First-principles data

formula; symmetry; case; method; remark; result; expt.
6H-F3MgRb; -; under biaxial strain of +2.4% in the (0001) plane; PBE0@PBE; -; computed band gap 9.77 eV; -
GaAl2As3; P3m1; +0.5% biaxial strain in the (0001) plane; SevenNet-0 (machine-learned potential); -; cell volume per atom 23.7 Å³/atom; -
cubic AlLaO3; Pm-3m; -; r2SCAN; doubtful; direction-averaged hole mass m_h (harmonic mean) 0.914 m0; -
2H-CrSe2; -; (0001) biaxial strain, ε_∥ = +2%, ε_⊥ = 0; GW (G₀W₀@PBE); -; computed direct band gap 0.957 eV; CrSe2 (1H (trigonal prismatic) monolayer, P63/mmc): band gap = 0.75 eV (monolayer, film, nanostructure, scanning tunneling spectroscopy)